formula, symmetry, case, theory, remark, result, measured
orthorhombic Ga2AlAs3, "Imm2, #44", under biaxial strain of -1% in the (001) plane, PBEsol+D3(BJ), -, V/N 22.2 Å3/atom, -
Cd2Hg2ZnTe5, R3m, "+1.5% biaxial strain in the (0001) plane, other dimensions held", GGA-PBE, -, mean nearest-neighbour distance 2.839 Å; minimum first-shell distance around Cd 2.881 Å; d_max from Cd to its first coordination shell 2.885 Å, -
orthorhombic TaSiCSn, "Pmm2, #25", -0.5% uniaxial strain parallel to [001], GGA-PBEsol, -, electronic density of states near the Fermi level (within about 0.2 eV) 0.633 states/eV per atom, -
trigonal YScAlN3, "P3m1, #156", -, r²SCAN+D3(BJ), -, "frequency of the lowest Γ-point optical mode (negative values denote imaginary frequencies) 149.4 cm⁻¹; orientationally averaged electronic relative permittivity ε_r,∞ 8.084; directionally averaged long-wavelength refractive index 2.843", -
hexagonal NaMgP, "P6_3mc, #186", "+2.25% biaxial strain in (0001), no Poisson relaxation", LDA, doubtful, static k value 11.6, -
Ga3P2As, I-4m2, on the lattice of In3P2As, GFN1-xTB (tight binding), -, Hill shear modulus 25.76 GPa; Young's modulus (Voigt–Reuss–Hill average) 59.16 GPa; single-crystal elastic constant C11 64.55 GPa; single-crystal elastic constant C12 6.99 GPa; single-crystal elastic constant C13 12.71 GPa; single-crystal elastic constant C33 58.31 GPa, -
tetragonal ZrCd2, "I4/mmm, #139", under biaxial strain of -3% in the (001) plane, LDA, -, electronic density of states near the Fermi level (within about 0.2 eV) 0.653 states/eV per atom; average v_F 5.679 10⁵ m/s, -
monoclinic ordered Sn0.25Ge0.75O2, "C2/m, #12", -, mBJ, -, conduction-band effective mass 0.30 mₑ, -
orthorhombic ordered CdSe0.5S0.5, "Pmn2_1, #31", "+1.5% biaxial strain in (001), no Poisson relaxation", HSE06@PBE, -, calculated energy band gap 1.39 eV, -
zinc-blende InSb, F-43m, -, PBE+D3, -, V/N 35.3 Å3/atom, volume = 33.85 Å³/atom (diffraction)
cubic cadmium(II) selenide, "Fm-3m, #225", relaxed from the rocksalt structure, r²SCAN+D4, -, V/N 22.7 Å3/atom, CdSe (P63mc): volume = 28.05 Å³/atom (diffraction)
Li7Mg, P-6m2, +2.4% biaxial strain in the (0001) plane, GGA-PBEsol, "doubtful: the k-mesh, or the interpolation on it, may be too coarse", V/N 20.8 Å3/atom, -
orthorhombic trinickel boride, "Pnma, #62", -, r²SCAN, -, electronic density of states near the Fermi level (within about 0.4 eV) 0.838 states/eV per atom, -
tetragonal strontium metaniobate, "P4/mmm, #123", under biaxial strain of +2.25% in the (001) plane, PET-OMat-S (machine-learned potential), -, V/N 14.8 Å3/atom, unstrained SrNb2O6 (P21/c): volume = 13.18 Å³/atom (diffraction)
cubic diindium monoxide, "Pn-3m, #224", -, r²SCAN, without LO-TO splitting, maximum zone-center phonon frequency (no LO-TO splitting) 326 cm⁻¹, -
ZrTiS4, P-4m2, -, rSCAN, -, conduction-band effective mass 0.19 mₑ, -
K3SbTe4, R3c, -2.4% uniaxial strain along [11-20], GGA-PBE, -, conduction-band effective mass 0.45 mₑ, -
orthorhombic ordered Mg0.5Zn0.5O, "Pmc2_1, #26", +1% uniaxial strain parallel to [100], PBE0@PBE, -, calculated smallest direct gap 4.587 eV, "Mg0.5Zn0.5O (alloy, P63mc): band gap = 4.5 eV (film)"
tetragonal ordered Cd0.5Zn0.5Te, "P-4m2, #115", -, GGA-PBE, doubtful, static k value 12.6, -
hexagonal B2NP, "P-6m2, #187", P = 1.5 GPa, PBE+D3(BJ), -, change in cell volume -4.413 %, -
monoclinic LaYCo4P4, "C2/m, #12", FM, GGA-PBE, -, V/N 14.6 Å3/atom, -
Cu2CdSnO4, C2/m, -1% biaxial strain in the (001) plane, PBEsol+U, -, calculated energy band gap 0.53 eV, -
beta-tin elemental silicon, "I4_1/amd, #141", +4.5% uniaxial strain parallel to [110], PBE+D3, without LO-TO splitting, maximum zone-center phonon frequency (no LO-TO splitting) 306 cm⁻¹, unstrained Si (Fd-3m): highest zone-centre phonon = 520 cm⁻¹ (Raman scattering)
monoclinic ordered PdSi0.25Ge0.75, "P2_1/m, #11", P = 9 GPa, r²SCAN, -, lattice constant a 5.652 Å; cell parameter along the b axis 3.433 Å; lattice parameter c 12.33 Å; D_calc 9.326 g/cm³; mean nearest-neighbour distance 2.453 Å; minimum first-shell distance around Si 2.406 Å, -